WC predicts that CsCdSb (P4/nmm) has a density of states within about 0.2 eV of the Fermi level of 0.103 states/eV per atom.
PBE+U gives Tb2EuPd3 (Pnma) a volume of 23.9 Å³/atom.
DFT-PBEsol predicts that ordered AgGa₀.₅Al₀.₅S₂ (I-4, No. 82) has a static permittivity of 9.2.
DFT-PBEsol predicts that Ti4Mo2AlSn (R-3m) has a density of states within about 0.2 eV of the Fermi level of 0.540 states/eV per atom.
DFT-HSE06 predicts that an isolated sheet of Bi₂GeTe₄ has a calculated band gap of 1.36 eV.
PET-OMAD-S (machine-learned potential) predicts that C₅GePb₆ (Pmm2, No. 25) has a volume of 20.1 Å³/atom.
DFT-PBE gives an isolated sheet of ordered ReS₁.₅Se₀.₅ (at the lattice parameters of W₂S₃Se) (remark: doubtful) a work function of 4.38 eV.
CHGNet 0.3.0 (machine-learned potential) predicts that ordered Zn₀.₅Cd₀.₅Co₂O₄ (F-43m, No. 216) has a lowest optical phonon at the zone centre (negative if imaginary) of 92.55 cm⁻¹.
optB88-vdW gives MnPS3 (C2/m) (remark: not the ground state) a largest spin moment on one atom of 4.298 μB. When it is measured, the ordered moment is 4.43 μB (monoclinic layered, antiferromagnetic, for Mn, neutron powder diffraction).
MACE-MPA-0 (machine-learned potential) predicts that GdOPZn (R-3m, No. 166) (uniaxial strain ε = -0.5% along [1-100]) has a volume of 17.1 Å³/atom.
DFT-PBEsol predicts that an isolated sheet of SeTeW (remark: doubtful) has an ionization energy of 4.67 eV.
rVV10 gives ordered Hf₀.₅Zr₀.₅O₂ (Pc, No. 7) (at 8 GPa) (remark: doubtful) a mean electron mass of 1.59 m_e.
PBE+D4 gives an isolated sheet of P a mean in-plane Young's modulus of the sheet of 57.72 N/m.
PET-MAD-S 1.6 (machine-learned potential) predicts that Ge₂SiZr (R3m, No. 160) (remark: without LO-TO splitting) has a top optical phonon of 342 cm-1.
DFT-PBEsol predicts that Mg₃MnO₄ (Pm-3m, No. 221) has a volume of 9.7 Å³/atom.
DFT (LDA) predicts that NbNi₄Ti (F-43m, No. 216) (remark: doubtful: it includes the strain energy of another functional's geometry) has an energy of formation of -0.30 eV/atom.
DFT-r2SCAN gives Na₃Sb (Pmm2, No. 25) (at 4 GPa) a calculated band gap of 0.00 eV. In experiments on Na3Sb (α, P63/mmc) at ambient pressure, the band gap is 1.1 eV.
SCAN gives HfTi3O8 (P-4m2) a calculated smallest direct gap of 2.632 eV.
B3LYP gives O₆Pb₂SnTi (P4mm, No. 99) a calculated band gap of 3.86 eV.
DFT-r2SCAN gives N₂TiV (Pmm2, No. 25) (+1% (010) biaxial strain) a volume of 9.3 Å³/atom.
MACE-MPA-0+D3(BJ) (machine-learned potential) predicts that Ag₆CuLiO₄ (C2, No. 5) has a volume of 14.1 Å³/atom.
DFT-PBE predicts that VSeS (P-6m2) (on the lattice of MoSeS) has a net moment of 0.28 μB/atom.
SevenNet-0 (machine-learned potential) gives GeO₈Zr₃ (Cm, No. 8) a volume of 14.0 Å³/atom. Experimentally, GeO8Zr3 (I-42m) has a volume of 10.91 Å³/atom (diffraction).
GFN1-xTB (tight binding) predicts that ordered Ga₀.₇₅Al₀.₂₅N (Cm, No. 8) (+2% (100) biaxial strain) has an energy relative to the unstrained cell of 6.544 meV/atom and a mean in-plane stress, positive in tension of 3.945 GPa.